According to r²SCAN+D3(BJ), LiRhS<sub>2</sub> (P-3m1, trigonal) (+3% shear strain between [0001] and [1-100]) (remark: without LO-TO splitting) has a top optical phonon of 347 cm-1. At the r²SCAN level, Hg<sub>4</sub>SSe<sub>3</sub> (R3m, rhombohedral) (on the lattice of Cd4SSe3) (remark: without LO-TO splitting) shows a top optical phonon of 253 cm-1. At the PBEsol level, Ta<sub>3</sub>Al<sub>2</sub> (P4/mbm, tetragonal) (remark: without LO-TO splitting) shows a top optical phonon of 490 cm-1. At the rVV10 level, VTe2 (P-3m1) (remark: without LO-TO splitting) shows a top optical phonon of 248 cm-1. At the PBEsol level, A15 Nb<sub>3</sub>Au (-0.5% biaxial strain in the (110) plane) (remark: without LO-TO splitting) shows a top optical phonon of 239 cm-1. At the HSE06 level, MgZn4SSe4 (I-4m2) (+2% uniaxial strain along [001], other dimensions held) (remark: without LO-TO splitting) shows a top optical phonon of 340 cm-1. According to r²SCAN, ZnHgTe<sub>2</sub> (P3m1, trigonal) (+1.5% biaxial strain in the (11-20) plane) (remark: without LO-TO splitting) has a top optical phonon of 176 cm-1. At the SevenNet-0 (machine-learned potential) level, MgZn<sub>3</sub>Se<sub>2</sub>Te<sub>2</sub> (P3m1, trigonal) (-3.6% biaxial strain in the (0001) plane, other dimensions held) (remark: without LO-TO splitting) shows a top optical phonon of 307 cm-1. According to MACE-MPA-0 (machine-learned potential), InAl3N2As2 (P3m1) (+2.4% shear strain between [1-100] and [11-20]) (remark: without LO-TO splitting) has a top optical phonon of 659 cm-1. At the HSE06 level, LiCu<sub>2</sub>VSe<sub>4</sub> (P-42m, tetragonal) (remark: without LO-TO splitting) shows a top optical phonon of 409 cm-1. At the PBEsol level, MgCd<sub>4</sub>Hg<sub>3</sub>Te<sub>8</sub> (P3m1, trigonal) (remark: without LO-TO splitting) shows a top optical phonon of 252 cm-1. At the PBEsol level, Zr<sub>2</sub>CTe (P6<sub>3</sub>/mmc, hexagonal) (remark: without LO-TO splitting) shows a top optical phonon of 532 cm-1. At the HSE06 level, tau-MnAl (P4/mmm) (-2.4% biaxial strain in the (110) plane, other dimensions held) (remark: doubtful; without LO-TO splitting) shows a top optical phonon of 287 cm-1. According to PET-OMAD-S (machine-learned potential), SrYAg<sub>2</sub> (P4/mmm, tetragonal) (remark: without LO-TO splitting) has a top optical phonon of 141 cm-1. At the r²SCAN level, orthorhombic BeSiN<sub>2</sub> (Pna2<sub>1</sub>, orthorhombic) (+0.8% biaxial strain in the (001) plane) (remark: without LO-TO splitting) shows a top optical phonon of 941 cm-1. At the SevenNet-l3i5 (machine-learned potential) level, PtNi (R-3m, rhombohedral) (remark: without LO-TO splitting) shows a top optical phonon of 267 cm-1. At the r²SCAN level, cristobalite-type BPO4 (I-4) (at 12 GPa) (remark: without LO-TO splitting) shows a top optical phonon of 1117 cm-1. According to MACE-MPA-0 (machine-learned potential), HfRuCuSi<sub>2</sub> (I-4m2, tetragonal) (+2.25% biaxial strain in the (001) plane, other dimensions held) (remark: without LO-TO splitting) has a top optical phonon of 428 cm-1. According to PBEsol, La<sub>3</sub>NbO<sub>7</sub> (Cmcm, orthorhombic) (remark: without LO-TO splitting) has a top optical phonon of 806 cm-1. According to PBEsol, In<sub>2</sub>N (I4<sub>1</sub>/amd, tetragonal) (on the lattice of Sc2N) (remark: without LO-TO splitting) has a top optical phonon of 462 cm-1. According to PBEsol, Ir<sub>4</sub>PdPt<sub>3</sub> (I4/mmm, tetragonal) (remark: without LO-TO splitting) has a top optical phonon of 226 cm-1. At the r²SCAN level, AlAsO<sub>4</sub> (Cmmm, orthorhombic) (remark: without LO-TO splitting) shows a top optical phonon of 863 cm-1. At the PBEsol level, Cs<sub>2</sub>Ag<sub>2</sub>SeTe (P4mm, tetragonal) (on the lattice of Cs2Na2SeTe) (remark: without LO-TO splitting) shows a top optical phonon of 102 cm-1. Experiment gives CdS (F-43m) a highest zone-centre phonon of 246 cm⁻¹ (film, 4.1 nm, 100 K, in situ resonant Raman). At the r²SCAN level, zinc-blende CdS (F-43m) (+6.75% shear strain between [001] and [110]) (remark: without LO-TO splitting) shows a top optical phonon of 228 cm-1.